With r2SCAN meta-GGA, we obtain for BiBaBS$_4$ (P$\bar{1}$) a volume per atom of 26 Å3/atom. As measured, BiBaBS4 (C2/m) has a volume of 24.76 Å³/atom (293 K, diffraction). Calculations on the (110) surface of Mg3V2O8 (Cmce) with r2SCAN meta-GGA yield a surface energy per unit area of 1.0 J/m2. Calculations on wurtzite-derived Mg2SbN3 (Cmc21) with an optimally tuned hybrid with spin-orbit coupling yield a calculated band gap E$_g$ of 3.2 eV. With r2SCAN with the gap of HSE06, with independent particles, we obtain for CaTeO$_3$ (P2$_1$) a 532 nm k value of the film of 0.00 and a film refractive index at 532 nm of 1.86. With r2SCAN meta-GGA, we obtain for the In$_2$Pd(111) surface (Fm$\bar{3}$m) an E$_{vac}$ − E$_F$ of 4.2 eV. Calculations on CrPb$_3$O$_6$ (Cmc2$_1$) with DFT (PBEsol) yield a largest e$_{33}$ over all crystal orientations of 0.36 C/m², a maximum longitudinal piezoelectric coefficient d$_{33}$ of 13.0 pC/N, a maximum longitudinal piezoelectric voltage coefficient of 71.4 mV m/N, a largest shear piezoelectric strain constant of 33.6 pC/N, a piezoelectric d coefficient for hydrostatic loading of 0.394 pC/N and a max. k_t² of 1.1 %. Calculations on Nb$_2$YO$_6$ (C2/m) with r2SCAN+rVV10, from the Fermi surface yield a ⟨ħω_p⟩ of 1.46 eV. With r2SCAN+rVV10, we obtain for Al$_3$Ca$_2$Ge (Cm) an E$_{form}$ of -0.4 eV atom⁻¹. With Boltzmann equation in r2SCAN+rVV10, with Al's mass set to 171.7, we obtain for AlSe (R3m) (temperature: 300, grain: 20, mass of: Al, mass: 171.7) an average lattice thermal conductivity at room temperature for a grain size of 20 nm (BTE, r2SCAN, atomic mass of one element modified) of 2.72 W/mK. With r2SCAN meta-GGA, we obtain for SmRu2Si2 (I4/mmm) a volume per atom of 17 Å3/atom. With r2SCAN meta-GGA, we obtain for InZnBa (Pnma) a density of 6.06 g/cm3, an energy relative to competing phases of 45 meV atom⁻¹, a crystal binding energy relative to isolated atoms of 2.39 eV atom⁻¹ and a DOS at the Fermi level of 0.78 per eV per atom. With r2SCAN meta-GGA, we obtain for CuPd$_3$Hf$_2$ (P4mm) an E$_{form}$ of -0.7 eV atom⁻¹. Calculations on chalcopyrite AlLiTe$_2$ (temperature: 300) with HSE06 hybrid DFT yield a lattice thermal cond. κ$_{latt}$ ∥ c (T = 300 K, HSE06, Boltzmann eq.) of 8.84 W/mK. With HSE06 hybrid DFT, we obtain for Ba2P2Se6 (P21/c) an electron Fermi-surface complexity factor calculated with the HSE06 hybrid functional of 3.6, an effective mass m* of electrons along the axis of smallest mass from the HSE06 hybrid functional of 0.97 m_e, a HSE06 electron effective mass along the heaviest direction of 1.23 m_e, a minimum same-k energy spacing from the lowest conduction band to the next near the conduction band minimum in HSE06 of 0.02 eV, an assured electron Fermi-surface complexity factor N$_v$*K* at the HSE06 level of 3.6 and an assured electron density-of-states effective mass (HSE06) of 2.49 m_e. Calculations on CuMg$_4$Y (Cmmm) with r2SCAN meta-GGA yield an E$_{form}$ of -0.1 eV atom⁻¹. With r2SCAN+U, we obtain for cubic double perovskite TaCrSr$_2$O$_6$ a magnetization M of 0.0 μ_B/atom. With r2SCAN meta-GGA, we obtain for Cu$_2$La (P6/mmm) a density of 7.13 g/cm3, a crystal binding energy relative to isolated atoms of 4.10 eV atom⁻¹ and a DOS at the Fermi level of 0.578 per eV per atom. With HSE06 hybrid DFT, we obtain for Sb2O(SO4)2 (P41212) a static k value of 19. Calculations on Fe$_2$CaO$_4$ (Cmcm) with a learned potential, harmonic, on a structure that the potential relaxed and DFT didn't yield a frequency of the softest zone-centre optic mode with a machine-learning interatomic potential (negative when imaginary) of 91 cm^-1, a MLIP highest zone-center phonon frequency without the non-analytical correction of 674 cm^-1, a MLIP-predicted frequency of the softest cell-doubling mode (negative for an unstable mode) of 65 cm^-1, an imaginary soft-mode frequency from an ML potential (most negative value, 0 if none) of 0 cm^-1, a highest phonon frequency from a machine-learned interatomic potential of 674 cm^-1 and a ⟨ω$_{ph}$⟩ (ML potential) of 345 cm^-1. When Fe2CaO4 (Pnma) is measured, the highest zone-centre phonon is 661 cm⁻¹ (single crystal, 20 K, polarized Raman scattering). Calculations on MgCrF6 (R-3) with HSE06 hybrid DFT yield a calculated band gap E$_g$ of 3.1 eV. With phonons alone in r2SCAN, at 300 K, we obtain for V$_4$C$_3$H (R$\bar{3}$m) a r2SCAN electron mean free path at room temperature, including any spin-orbit correction of 8.4 nm and a resistivity due to electron-phonon scattering at room temperature of 23.61 μΩ cm. Calculations on Y$_4$BSe$_3$ (R$\bar{3}$m) with r2SCAN meta-GGA yield a bulk modulus B of 77 GPa. With HSE06 hybrid DFT, we obtain for β-TaON (P2$_1$/c) a calculated min. direct gap of 3.36 eV and a calculated band gap with SOC of 3.12 eV. Experiment gives TaON (P21/c) a smallest direct gap of 2.67 eV (powder, optical) and a band gap of 2.29 eV. With r2SCAN meta-GGA, we obtain for TbKGeS$_4$ (P2$_1$) (remark: 4f moments left out) a magnetization M of 0.0 μ_B/atom.